Simulation summary

[MS0] Li8SnSiO8 (Amm2, #38) (remark: doubtful): directional harmonic mean hole mass ⟨1/mh*⟩⁻¹ = 8.162 m0
[SOGGA11] C4H4O2 (P21, #4), 1.5 GPa (remark: doubtful): directional harmonic mean hole mass ⟨1/mh*⟩⁻¹ = 3.255 m0
[GGA-PBEsol] TiAsO4F (C2/m, #12) (remark: doubtful): directional harmonic mean hole mass ⟨1/mh*⟩⁻¹ = 1.961 m0
[GGA-PBEsol] bismuth oxyselenide (I4/mmm, #139), +0.75% uniaxial strain parallel to [100]: directional harmonic mean hole mass ⟨1/mh*⟩⁻¹ = 0.465 m0, total energy per atom referenced to zero strain = 0.365 meV atom⁻¹, uniaxial stress (tension positive) = 0.906 GPa [lab value: unstrained Bi2O2Se (I4/mmm): hole mass 2.41 m_e (single crystal, longitudinal, ARPES)]
[TASK] tetragonal PbTiO3 (P4mm): directional harmonic mean hole mass ⟨1/mh*⟩⁻¹ = 0.626 m0
[GGA-PBEsol] Na2SrSiSe4 (I-42m, #121): directional harmonic mean hole mass ⟨1/mh*⟩⁻¹ = 0.939 m0
[GGA-PBEsol] Na2AgTlF6 (R3) (remark: doubtful): directional harmonic mean hole mass ⟨1/mh*⟩⁻¹ = 5.225 m0
[GGA-PBEsol] Sr5S4Se (C2/m): directional harmonic mean hole mass ⟨1/mh*⟩⁻¹ = 0.482 m0
[GGA-PBEsol] calcium orthovanadate (C2/m, #12): directional harmonic mean hole mass ⟨1/mh*⟩⁻¹ = 2.201 m0
[TM] C16H12N2O8PtS4 (P-1, #2), 8 GPa (remark: doubtful): directional harmonic mean hole mass ⟨1/mh*⟩⁻¹ = 6.436 m0
[vdW-DF-C09] CdBi2S4 (R-3m, #166): directional harmonic mean hole mass ⟨1/mh*⟩⁻¹ = 1.562 m0
[AM05] AgLiCdSiS4 (I-4, #82): directional harmonic mean hole mass ⟨1/mh*⟩⁻¹ = 1.121 m0
[r2SCAN meta-GGA] CaP4 (P21/c, #14): directional harmonic mean hole mass ⟨1/mh*⟩⁻¹ = 0.571 m0, VRH shear modulus G = 26.09 GPa, Hill Young's modulus EH = 67.28 GPa, isotropic Poisson ratio (VRH) = 0.289, vL (polycrystal) = 6.117 km/s
[r2SCAN meta-GGA] LaCrS3 (R-3, #148): directional harmonic mean hole mass ⟨1/mh*⟩⁻¹ = 0.294 m0, maximum spin magnetic moment on a single atom = 2.946 μ_B
[r2SCAN meta-GGA] GeIn2Te4 (I-4): directional harmonic mean hole mass ⟨1/mh*⟩⁻¹ = 0.600 m0
[r2SCAN+rVV10] Hf3ZrS6Se2 (C2/m, #12): directional harmonic mean hole mass ⟨1/mh*⟩⁻¹ = 0.328 m0
[r2SCAN meta-GGA] magnesium orthostannate (C2/m, #12), +0.75% uniaxial strain parallel to [100]: directional harmonic mean hole mass ⟨1/mh*⟩⁻¹ = 2.370 m0, total energy per atom referenced to zero strain = 0.278 meV atom⁻¹, uniaxial stress (tension positive) = 1.306 GPa
[r2SCAN meta-GGA] Hg2Zn6S7Se (P3m1, #156): directional harmonic mean hole mass ⟨1/mh*⟩⁻¹ = 0.540 m0
[r2SCAN meta-GGA] Ge9C (I-4): directional harmonic mean hole mass ⟨1/mh*⟩⁻¹ = 0.090 m0
[rSCAN] LiBSe2 (I-42d, #122), -1.5% uniaxial strain parallel to [001]: directional harmonic mean hole mass ⟨1/mh*⟩⁻¹ = 0.386 m0, median energy of optical transitions = 6.357 eV, total energy per atom referenced to zero strain = 0.464 meV atom⁻¹, uniaxial stress (tension positive) = -0.543 GPa
[DFT-LDA] PZT 50/50 (Pmm2, #25), ε_biax = -0.75% in the (001) plane (remark: doubtful): directional harmonic mean hole mass ⟨1/mh*⟩⁻¹ = 0.484 m0
[vdW-DF3-opt1] C4Cl6 (C2/m, #12), 1.5 GPa (remark: doubtful): directional harmonic mean hole mass ⟨1/mh*⟩⁻¹ = 1.722 m0
[HSE06+D3(BJ)] C14H12F12I2N2 (P-1, #2), 4 GPa (remark: doubtful): directional harmonic mean hole mass ⟨1/mh*⟩⁻¹ = 3.534 m0
[r2SCAN meta-GGA] GaAl2P3 (Cc, #9), +2% uniaxial strain parallel to [100]: directional harmonic mean hole mass ⟨1/mh*⟩⁻¹ = 0.325 m0, total energy per atom referenced to zero strain = 3.528 meV atom⁻¹, uniaxial stress (tension positive) = 2.813 GPa
[SCAN] CsBrF2 (R-3m, #166), cell parameters taken from CsClF2 (remark: doubtful): directional harmonic mean hole mass ⟨1/mh*⟩⁻¹ = 3.487 m0
[PBEsol+D3] MgSnO2 (Pmmn, #59) (remark: doubtful): directional harmonic mean hole mass ⟨1/mh*⟩⁻¹ = 0.691 m0
[HISS] Ca4SbBr5 (C2/m, #12), +3% uniaxial strain parallel to [010] (remark: doubtful): directional harmonic mean hole mass ⟨1/mh*⟩⁻¹ = 0.634 m0
[HSE06 hybrid DFT] KRhSe2 (R-3m, #166), -2% uniaxial strain parallel to [0001] (remark: doubtful): directional harmonic mean hole mass ⟨1/mh*⟩⁻¹ = 1.298 m0
[rMS-RPBEl] C10H6B2F4N4 (C2/m, #12), 2 GPa (remark: doubtful): directional harmonic mean hole mass ⟨1/mh*⟩⁻¹ = 2.632 m0
[HSE06+D3(BJ)] C4H9N7 (P21/m, #11), 8 GPa (remark: doubtful): directional harmonic mean hole mass ⟨1/mh*⟩⁻¹ = 3.807 m0
[DFT-LDA] C3H20N4S10 (Fmm2) (remark: doubtful): directional harmonic mean hole mass ⟨1/mh*⟩⁻¹ = 4.668 m0
[GGA-PBEsol] BaPbSn2O6 (R32): directional harmonic mean hole mass ⟨1/mh*⟩⁻¹ = 1.758 m0